monoclinic Sn5TeSe5 (C2/m) by r2SCAN+rVV10 => G 16.2 GPa, E 42.9 GPa, Poisson's ratio (μ) 0.33, density ρ 5.99 g cm⁻³, hydrostatic bulk modulus 40.6 GPa, A^U 3.5
tetragonal Zr5Rh4Pd (P4/mmm) by r2SCAN => G 25.1 GPa, E 71.6 GPa, Poisson's ratio (μ) 0.43, density ρ 9.06 g cm⁻³, hydrostatic bulk modulus 169 GPa, A^U 4.3
tetragonal Hf2ZrP2 (P4/mbm) by r2SCAN => G 86.2 GPa, E 217 GPa, Poisson's ratio (μ) 0.26, density ρ 9.73 g cm⁻³, hydrostatic bulk modulus 149 GPa, A^U 0.46
cubic Ti3TaN4 (Pm-3m) by r2SCAN => G 195 GPa, E 484 GPa, Poisson's ratio (μ) 0.24, density ρ 8.06 g cm⁻³, hydrostatic bulk modulus 313 GPa, A^U 0.37
LuRh (Pm-3m) by r2SCAN => G 56.0 GPa, E 148 GPa, Poisson's ratio (μ) 0.32, density ρ 12.5 g cm⁻³, hydrostatic bulk modulus 135 GPa, A^U 0.02
cubic BaSrCa4 (F-43m) by r2SCAN => G 10.1 GPa, E 24.6 GPa, Poisson's ratio (μ) 0.22, density ρ 2.08 g cm⁻³, hydrostatic bulk modulus 14.8 GPa, A^U 0.04
TiFe4In (F-43m) by r2SCAN => G 81.5 GPa, E 200 GPa, Poisson's ratio (μ) 0.23, density ρ 7.74 g cm⁻³, hydrostatic bulk modulus 124 GPa, A^U 0.15
tetragonal CuIn2AsS2 (I-4m2) by r2SCAN => G 26.5 GPa, E 70.2 GPa, Poisson's ratio (μ) 0.32, density ρ 5.08 g cm⁻³, hydrostatic bulk modulus 66.4 GPa, A^U 0.89
CaYRhGe2 (C2/m) by r2SCAN => G 53.4 GPa, E 132 GPa, Poisson's ratio (μ) 0.24, density ρ 5.95 g cm⁻³, hydrostatic bulk modulus 83.4 GPa, A^U 0.11
tetragonal Ti5VPt2 (P-4m2) by r2SCAN => G 76.9 GPa, E 199 GPa, Poisson's ratio (μ) 0.30, density ρ 9.09 g cm⁻³, hydrostatic bulk modulus 162 GPa, A^U 0.10
Sc3InB4 (Pmmm) by r2SCAN => G 113 GPa, E 264 GPa, Poisson's ratio (μ) 0.17, density ρ 4.72 g cm⁻³, hydrostatic bulk modulus 127 GPa, A^U 1.2
RbGdP4O12 (P21/c) by r2SCAN => G 35.8 GPa, E 89.7 GPa, Poisson's ratio (μ) 0.25, density ρ 3.78 g cm⁻³, hydrostatic bulk modulus 58.7 GPa, A^U 0.63
hexagonal ZrS2 (P6_3mc) by r2SCAN+rVV10 => G 22.2 GPa, E 55.5 GPa, Poisson's ratio (μ) 0.25, density ρ 3.72 g cm⁻³, hydrostatic bulk modulus 28.0 GPa, A^U 8.0; vs experiment: ZrS2 (P-3m1): bulk modulus = 32.7 GPa (powder, synchrotron XRD without pressure medium); ZrS2 (phase not stated): density = 3.87 g/cm³ (hexagonal)
MgRh6Ge4 (P-6m2) by r2SCAN => G 66.5 GPa, E 179 GPa, Poisson's ratio (μ) 0.34, density ρ 9.35 g cm⁻³, hydrostatic bulk modulus 190 GPa, A^U 0.28
tetragonal Sr4Mg3Ga (P4/mmm) by r2SCAN => G 15.4 GPa, E 37.8 GPa, Poisson's ratio (μ) 0.23, density ρ 2.95 g cm⁻³, hydrostatic bulk modulus 23.3 GPa, A^U 1.5
rhombohedral C9H21ClF3N3Si (R3c) by r2SCAN+rVV10 => G 6.9 GPa, E 17.6 GPa, Poisson's ratio (μ) 0.28, density ρ 1.56 g cm⁻³, hydrostatic bulk modulus 13.5 GPa, A^U 0.79
tetragonal PtCuZn2 (I4/mmm) by r2SCAN => G 46.6 GPa, E 128 GPa, Poisson's ratio (μ) 0.37, density ρ 12.1 g cm⁻³, hydrostatic bulk modulus 164 GPa, A^U 1.7
tetragonal DyCr4Al8 (I4/mmm) by r2SCAN => G 86.5 GPa, E 201 GPa, Poisson's ratio (μ) 0.16, density ρ 4.63 g cm⁻³, hydrostatic bulk modulus 97.9 GPa, A^U 0.07
KSr(BH4)3 (Pna21) by r2SCAN => G 8.0 GPa, E 20.3 GPa, Poisson's ratio (μ) 0.26, density ρ 1.54 g cm⁻³, hydrostatic bulk modulus 14.3 GPa, A^U 0.20
tetragonal Hf2Ta2Rh (I4/mmm) by r2SCAN => G 64.3 GPa, E 171 GPa, Poisson's ratio (μ) 0.33, density ρ 14.9 g cm⁻³, hydrostatic bulk modulus 172 GPa, A^U 0.14
tetragonal Nb2Ge (I4/mmm) by r2SCAN => G 54.0 GPa, E 147 GPa, Poisson's ratio (μ) 0.36, density ρ 8.30 g cm⁻³, hydrostatic bulk modulus 178 GPa, A^U 5.3
cubic Ti6ZnGa (Pm-3) by r2SCAN => G 74.9 GPa, E 185 GPa, Poisson's ratio (μ) 0.23, density ρ 5.47 g cm⁻³, hydrostatic bulk modulus 116 GPa, A^U 0.05
BaRh2In9 (P6/mmm) by r2SCAN => G 32.9 GPa, E 84.3 GPa, Poisson's ratio (μ) 0.28, density ρ 7.73 g cm⁻³, hydrostatic bulk modulus 63.0 GPa, A^U 0.14
trigonal Ba3BiZr2O9 (P-3m1) by r2SCAN => G 84.1 GPa, E 211 GPa, Poisson's ratio (μ) 0.26, density ρ 6.76 g cm⁻³, hydrostatic bulk modulus 145 GPa, A^U 0.14